{"formula": "WTaAlO7", "sg": "Pnna", "xc": "r2SCAN+rVV10", "formation enthalpy [eV atom⁻¹]": -2.83}
{"formula": "CsFeTi2O6", "sg": "Immm", "xc": "r2SCAN+U+rVV10", "formation enthalpy [eV atom⁻¹]": -2.73}
{"formula": "Mn2CuSrO5", "sg": "Cmcm", "xc": "r2SCAN+U", "formation enthalpy [eV atom⁻¹]": -1.93}
{"formula": "NbKF6", "sg": "Fm-3m", "experiment": "NbKF6 (P-4c2): volume = 16.85 Å³/atom (diffraction)", "xc": "r2SCAN", "volume per atom [Å^3/atom]": 23.6}
{"formula": "CuTiSbS4", "sg": "C2/m", "xc": "r2SCAN+rVV10", "computed Eg [eV]": 0.67}
{"formula": "MoCrSc2N5", "sg": "P21/m", "xc": "r2SCAN", "net magnetization [Bohr magnetons per atom]": 0.00}
{"formula": "MnYbSiO5", "sg": "P-1", "xc": "r2SCAN", "formation enthalpy [eV atom⁻¹]": -2.91}
{"formula": "SnGaTi", "sg": "Cmmm", "xc": "r2SCAN", "density [g cm⁻³]": 7.04, "E_compound − E_competing phases [meV per atom]": 116, "cohesion energy [eV atom⁻¹]": 3.86, "total density of states (TDOS) at EF [per eV per atom]": 0.32}
{"formula": "Pd3Ni", "sg": "Pm-3m", "xc": "r2SCAN", "net magnetization [Bohr magnetons per atom]": 0.51}
{"formula": "V2Cu5LiO8(110)", "sg": "P-42m", "xc": "r2SCAN+U+rVV10", "surface energy σ [J m⁻²]": 0.81}
{"formula": "Co3Ta2Si", "sg": "P63/mmc", "case": "double counting: fixed, bands: pbesol, kelvin: 600", "xc": "PBEsol+DMFT at 600 K with a fixed double counting, paramagnetic", "gap in the paramagnetic DMFT spectral function [eV]": 0.0, "correlation-induced mass enhancement calculated with DMFT": 1.20, "Sommerfeld parameter γ per f.u. in dynamical mean-field theory (DMFT) [mJ/(mol K²)]": 17.5, "largest screened local moment along one axis from paramagnetic DMFT [μ_B]": 0.14, "largest equal-time local moment ⟨m_z²⟩^(1/2) from dynamical mean-field theory (DMFT) [μ_B]": 1.44}
{"formula": "Al2Sc3B3O12", "sg": "Ia-3d", "xc": "r2SCAN", "formation enthalpy [eV atom⁻¹]": -3.23}
{"formula": "CsCl-type ZnMn(210)", "xc": "r2SCAN", "surface energy σ [J m⁻²]": 1.62}
{"formula": "MnSr3O5", "sg": "C2/c", "xc": "r2SCAN+U", "volume per atom [Å^3/atom]": 14.1}
{"formula": "cotunnite HfO2", "sg": "Pnma", "experiment": "HfO2 (P21/c): volume = 11.53 Å³/atom (diffraction)", "xc": "r2SCAN", "volume per atom [Å^3/atom]": 9.9}
{"formula": "MgNiRuO4", "sg": "Imma", "xc": "r2SCAN+U", "net magnetization [Bohr magnetons per atom]": 0.00}
{"formula": "CoMgO3", "sg": "P-1", "xc": "r2SCAN+U", "modulus of rigidity (G) [GPa]": 100, "modulus of elasticity [GPa]": 254}
{"formula": "Mg8Bi2Te5", "sg": "P3m1", "xc": "HSE06", "computed Eg [eV]": 0.86}
{"formula": "Cr2BaTe4", "sg": "Pnma", "xc": "r2SCAN+rVV10", "volume per atom [Å^3/atom]": 29.2}
{"formula": "hexagonal tungsten bronze FeF3", "xc": "r2SCAN+U", "energy gain of the lowest magnetic state found (collinear or noncollinear) over the trial's own order [meV per magnetic atom]": 7.5, "noncollinear stabilization energy with the crystal structure held fixed [meV per magnetic atom]": 7.8, "angle between the closest noncollinear magnetic moments [deg]": 118, "stabilisation energy of non-collinear magnetic order with respect to the lowest-energy collinear order [meV per magnetic atom]": 7.5, "noncoplanar stabilization energy relative to the most stable coplanar or collinear spin configuration [meV per magnetic atom]": 0.0, "energy gain of the most stable spin configuration, collinear or otherwise, over ferromagnetic alignment [meV per magnetic atom]": 116}
{"formula": "MgCaBa2Si2", "sg": "Pmc21", "xc": "r2SCAN", "volume per atom [Å^3/atom]": 30.5}
{"formula": "CrVSiO4F", "sg": "C2/c", "xc": "r2SCAN", "net magnetization [Bohr magnetons per atom]": 0.10}
{"formula": "φ-Al10Mn3", "case": "single silicon impurity atom", "xc": "r2SCAN", "enthalpy of solution of Si substituting for Al [eV]": -0.33, "heat of solution of silicon on the aluminum sublattice at the solubility limit [eV]": 0.04, "Si_Al defect relaxation volume ΔV_rel [Å^3]": -5.7}
{"formula": "Al5Fe2Ge3", "sg": "P3m1", "xc": "r2SCAN", "density [g cm⁻³]": 4.60, "E_compound − E_competing phases [meV per atom]": 51, "cohesion energy [eV atom⁻¹]": 4.01, "total density of states (TDOS) at EF [per eV per atom]": 0.21}